Computed values

compound & symmetry & system & measured & theory & remark & K$_{0}$ [GPa] \\
\hline
Hg5Se4Te & Imm2 & - & - & Stillinger-Weber (force field) & - & 49 \\
Mo2Ta2CN3 & P3m1 & - & - & MACE-MPA-0 (machine-learned potential) & - & 355 \\
In$_{2}$AlSb$_{3}$ & P3m1 & - & - & MACE-MPA-0 (machine-learned potential) & - & 43 \\
B20 CoSi & P213 & - & bulk modulus = 207 GPa & GFN1-xTB (tight binding) & - & 195 \\
Al & Fm-3m & - & bulk modulus = 75 GPa (pure, soft) & rev-vdW-DF2 & - & 73 \\
wurtzite GaP & P63mc & - & GaP (F-43m): bulk modulus = 88.7 GPa & PET-OMAD-S (machine-learned potential) & - & 77 \\
YInN$_{2}$ & Cm & - & - & PET-OMat-S (machine-learned potential) & - & 150 \\
MnHgS$_{2}$ & P3m1 & - & - & MACE-MPA-0 (machine-learned potential) & not the ground state & 47 \\
MgLiSn & F$\bar{4}$3m & - & - & r2SCAN & - & 37 \\
InB$_{2}$P$_{2}$As & I$\bar{4}$m2 & - & - & PET-OMat-S (machine-learned potential) & - & 104 \\
Li$_{2}$TaVO$_{6}$ & R$\bar{3}$ & using the Li$_{2}$TaAsO$_{6}$ cell parameters & - & PBE & - & 166 \\
LiInO$_{2}$ & P4$_{1}$2$_{1}$2 & - & - & PBEsol & - & 67 \\
ScInGa2O6 & R3 & - & - & PBEsol & - & 195 \\
ScF$_{3}$ & Pm$\bar{3}$m & - & bulk modulus = 61 GPa (290 K, neutron powder diffraction) & PBE & - & 92 \\
HgHfCO & P3m1 & - & - & MACE-MPA-0 (machine-learned potential) & - & 118 \\
Sn & Pm-3m & - & Sn (I41/amd): bulk modulus = 52 GPa & PET-OMat-S (machine-learned potential) & - & 47 \\
TaSiC$_{2}$ & P3m1 & - & - & SevenNet-l3i5 (machine-learned potential) & - & 203 \\
lonsdaleite (C) & P6$_{3}$/mmc & - & C (diamond, Fd-3m): bulk modulus = 443 GPa (polycrystal, CVD diamond) & PBE & - & 430 \\
Na2YTe2F & Cmmm & - & - & PBEsol & - & 39 \\
Cd$_{2}$SeS & P$\bar{4}$m2 & - & - & PBEsol+D3(BJ) & - & 62 \\
Nb$_{5}$P$_{6}$ & P6$_{3}$/mcm & - & - & SevenNet-l3i5 (machine-learned potential) & - & 107 \\
hydrophilite (CaCl$_{2}$) & - & - & - & PBEsol & - & 21 \\
TaC & Fm-3m & on the lattice of VC & unstrained TaC (rock salt, Fm-3m): bulk modulus = 283 GPa (single crystal, from measured single-crystal elastic constants) & PBEsol & - & 795 \\
Co$_{3}$Pt$_{3}$Fe$_{2}$ & R3m & - & - & EAM (force field) & - & 187 \\
Ru$_{3}$Ni & P$\bar{6}$m2 & - & - & PBE & - & 274 \\
TiWAl$_{6}$ & P4/mmm & - & - & EAM (force field) & doubtful: it relaxed to a cell whose proportions differ from the given one's by over 8% & 83 \\
CrMoN2 & R-3m & - & - & MACE-MPA-0 (machine-learned potential) & not the ground state & 220 \\
CSi$_{7}$ & Pm & - & - & PET-OMAD-S (machine-learned potential) & - & 102 \\
HfZrTiN$_{3}$ & C2/m & - & - & MACE-MPA-0 (machine-learned potential) & - & 257 \\
wurtzite CdS & P6$_{3}$mc & - & bulk modulus = 61.5 GPa & r2SCAN & - & 61 \\
B1 ZrN & - & - & bulk modulus = 216 GPa (single crystal, from measured single-crystal elastic constants) & SevenNet-l3i5 (machine-learned potential) & - & 240 \\
Mo$_{2}$SeTe$_{3}$ & P$\bar{3}$m1 & P$\bar{3}$m1 chemical order, 20% hetero-pairs & - & LDA & - & 47 \\